DFT results

We ran PBEsol on the (10-10) facet of ordered Zr0.5Ti0.5N in R-3m (3.6 Å thick layer) and found that its DOS within ~0.2 eV of EF is 0.716 states/eV per atom.
We ran PBE on the (010) surface of CoPtSi2 in Pmc21 (11.8 Å film) and found that its DOS within ~0.2 eV of EF is 0.312 states/eV per atom.
We ran PBE on the (110) surface of Sc2BC2 in I4/mmm (4.7 Å film) and found that its DOS within ~0.2 eV of EF is 0.490 states/eV per atom.
When a two-dimensional structure of 3R-NbS2 (4 ML) is calculated with PBEsol, the DOS within ~0.2 eV of EF is 0.846 states/eV per atom.
We ran LDA on the (010) surface of C54 TiSi2 in Fddd (10.2 Å film) and found that its DOS within ~0.2 eV of EF is 0.569 states/eV per atom.
We ran PBEsol+D3 on α-SnO and found that its DOS within ~0.2 eV of EF is 0.041 states/eV per atom.
When the (110) facet of HgY in Pm-3m (15.6 Å thick layer) is calculated with PBEsol, the DOS within ~0.2 eV of EF is 1.165 states/eV per atom.
We ran PBEsol on the (100) facet of ordered Hf0.5Zr0.5Au2 in C2/m (17.4 Å thick layer) and found that its DOS within ~0.2 eV of EF is 0.775 states/eV per atom.
We ran r²SCAN+rVV10 on the (10-10) surface of Hf2ZrCN2 in P-3m1 (5.6 Å film) and found that its DOS within ~0.2 eV of EF is 0.422 states/eV per atom.
We ran r2SCAN on the (100) facet of gamma-CuTi-type AgTi (4.3 Å thick layer) and found that its DOS within ~0.2 eV of EF is 1.347 states/eV per atom.
When the (10-10) facet of MoTaN2 in P-3m1 (5.0 Å thick layer) is calculated with WC (remark: doubtful), the DOS within ~0.2 eV of EF is 0.405 states/eV per atom.
When a (110) film of RuTi (about 9 Å thick, with Al for the outermost Ti) is calculated with r2SCAN, the DOS within ~0.2 eV of EF is 0.473 states/eV per atom.
We ran LDA on rock-salt GdN and found that its DOS within ~0.2 eV of EF is 0.072 states/eV per atom, its spin polarisation in the vicinity of the Fermi level is 50.79 % and its highest spin moment of any atom is 6.805 μ_B. Experiment gives GdN (Fm-3m) an ordered moment of 7 μB (film, 79.4 nm, for Gd, SQUID saturation magnetisation).
When the (110) facet of β-Hg (13.4 Å thick layer) is calculated with PBEsol, the DOS within ~0.2 eV of EF is 0.233 states/eV per atom.
We ran PW91 on the (010) facet of NiPtGeSi in P2_1/m (7.1 Å thick layer) and found that its DOS within ~0.2 eV of EF is 0.440 states/eV per atom.
When SnNbSe2Te2 in P2/m is calculated with PBE+D3(BJ), the DOS within ~0.2 eV of EF is 0.424 states/eV per atom.